Compound  Space group  System  experiment  Theory  Computed bandgap energy [eV]
Sr2SiGeO6  Fm-3m  -  -  DD-r²SCANH  4.46
D022 TaPt3  I4/mmm  on the lattice of VPt3  -  DFT-HSE06  0.00
ScNaO2  I41/amd  -  -  vdW-DF3-opt1  3.50
W3Nb2Ta  P4/mmm  -  -  DFT-HSE06  0.00
CaTiO3  Imma  -  CaTiO3 (perovskite, Pnma): band gap 3.5 eV (approximate)  SCAN  2.68
WTiHfN3  I4mm  -  -  r²SCAN+SOC  0.00
4Hb-TaS2  P63/mmc  +0.5% biaxial strain in the (0001) plane  -  HSEsol  0.00
CuBiO2  P63/mmc  keeping the YCuO2 lattice  -  GW (G0W0 from r²SCAN)  0.82
Li3H3ICl2Br3  Cm  -  -  RS-DDH  7.08
Al2MgSe4  R-3m  keeping the MgAl2S4 lattice  -  rev-vdW-DF2  1.35
chalcopyrite ZnSiN2  -  -  -  r²SCAN0  5.67
CoKSe2  R-3m  -  -  PBEsol+DMFT  0.68
3R-TaSe2  -  strained +4.5% in shear between [1-100] and [11-20]  unstrained TaSe2 (R3m): band gap 0 eV (a metal, no gap)  HSEsol  0.00
NbLaO4  I41/amd  -  NbLaO4 (monoclinic fergusonite, C2/c): band gap 4.35 eV (powder, UV-vis diffuse reflectance)  DD-RSH-CAM  7.44
Al3RuNb2  P63/mmc  -  -  DFT-HSE06  0.00
AlGaB3N5  R3m  (0001) biaxial strain, ε_∥ = +1.5%, ε_⊥ = 0  -  DFT-HSE06  3.90